DFT results

| Formula | Symmetry | System | Functional | Remark | Result | experiment |
|---|---|---|---|---|---|---|
| Ba2CdAs2 | Cmc21 | - | HSE06+D3 | - | E_f -1.13 eV/atom | - |
| Ba2Ge2Se5 | Pnma | - | r2SCANh | - | computed smallest valence-to-conduction band separation at the same k-point 2.29 eV; mass per unit volume 4.95 g/cm^3; decomposition energy ΔEd (compound minus competing phases) -3 meV/atom | Ba2Ge2Se5 (orthorhombic): density 5.113 g/cm³ (calculated from X-ray cell) |
| Ti5Se4 | I4/m | - | r²SCAN | the magnetic order is undecided | magnetic moment per atom 0.00 μB/atom | - |
| Al2(CN2)3 | R-3c | - | HSE | - | computed smallest valence-to-conduction band separation at the same k-point 4.21 eV | - |
| MgAl2GeN4 | Pmn21 | - | HSE | - | computed VBM–CBM gap 4.85 eV | - |
| SrSnO3 | R-3 | - | a fit to the RPA's screening (on r2SCAN's bands) | - | inverse screening radius 1.40 Å⁻¹ | - |
| Pb4CrSn11Te16 | I4/mmm | - | r2SCAN+rVV10 | - | shear modulus 22 GPa; modulus of elasticity in tension 56 GPa | - |
| Mg5CdS6 | C2/m | - | r²SCAN | - | splitting between the lowest and next conduction bands at the conduction band minimum 2.20 eV; minimum energy spacing between the highest and second-highest valence bands near the band edge 0.41 eV; effective hole mass mh* along the direction of smallest mass 0.33 m0; effective hole mass mh* along the direction of largest mass 2.29 m0; magnitude of the exchange splitting of the valence band edge 0.00 eV; energy separation to the next band at the valence band maximum 0.52 eV | - |
| CoTeO3 | Pnma | - | r2SCAN+U+rVV10 | - | largest atom-resolved magnetic moment 2.61 Bohr magnetons; saturation magnetic polarisation Js 0.00 T; ferromagnetic stabilization energy relative to the lowest competing magnetic order -13 meV per magnetic atom | - |
| Lu24Cu23ScO72 | P-1 | - | r2SCAN+U | - | average volume per atom 10.9 Å³/atom | - |
| Bi7Cu16CrO32 | C2 | - | r2SCAN+U | - | E_f -0.98 eV/atom | - |
| Mg4ZrN4(10-1) surface | P-1 | - | the study of adsorption in HSE06 (starting from r2SCAN's structures) | - | S adsorption energy (HSE06) -1.26 eV | - |
| BaMg40Zn7N32 | Imm2 | (121) surface | r²SCAN | perhaps lowered by a distortion | surface formation energy 1.23 J/m2 | - |
| Ag2CuPO4(1-10) surface | P1 | - | r²SCAN | - | surface formation energy 0.52 J/m2 | - |
| ScSe2 | C2/m | - | r2SCAN, harmonic | - | lowest Γ-point optical phonon frequency (r2SCAN, negative if imaginary) 80 cm⁻¹; highest zone-centre mode frequency from r²SCAN, neglecting LO–TO splitting 293 cm⁻¹; min. cell-doubling phonon freq. (r2SCAN, imaginary as negative) 48 cm⁻¹; most negative vibrational frequency with the r2SCAN meta-GGA (0 if all frequencies are real) 0 cm⁻¹; highest r2SCAN phonon frequency 297 cm⁻¹; mean vibrational frequency from the r²SCAN functional 162 cm⁻¹ | - |
| CdC2S2O6F6 | R-3 | - | HSE06+D3 | - | average volume per atom 14.3 Å³/atom | - |
| stannite CuZn2GaS4 | - | - | HSE | - | average volume per atom 19.5 Å³/atom | volume 19.03 Å³/atom (299 K, diffraction) |
| Cu48AlSn15 | Fmm2 | - | r²SCAN | - | magnetic moment per atom 0.00 μB/atom | - |
| Sc4V23NiGe24 | C2 | - | r²SCAN | - | magnetic moment per atom 0.00 μB/atom | - |
| BeCdGe2P4 | I-4 | - | r²SCAN | - | Fröhlich polaron coupling constant αe of conduction-band electrons 0.13; electron Fröhlich polaron binding energy E_pol 5.9 meV; electron large-polaron effective mass 0.284 m0; hole Fröhlich coupling constant α 0.15; large-polaron binding energy Ep (holes) 6.9 meV; hole large-polaron effective mass 0.352 m0 | - |
| ThOSe | P4/nmm | - | r2SCAN+D4 | - | bulk elastic modulus 129 GPa | - |
| BiIn3S6 | P21/m | - | HSE | - | computed smallest valence-to-conduction band separation at the same k-point 2.41 eV; computed electronic band gap Eg with SOC included 1.96 eV | - |
| In2Se2S | I41md | carriers: electrons | HSE06 with spin-orbit coupling where it matters, over all directions | - | conduction-band effective mass 0.25 m0 | - |
| Ca3FeScSi3O12 | Ia-3 | - | r2SCAN+U | - | shear modulus 84 GPa; modulus of elasticity in tension 213 GPa | - |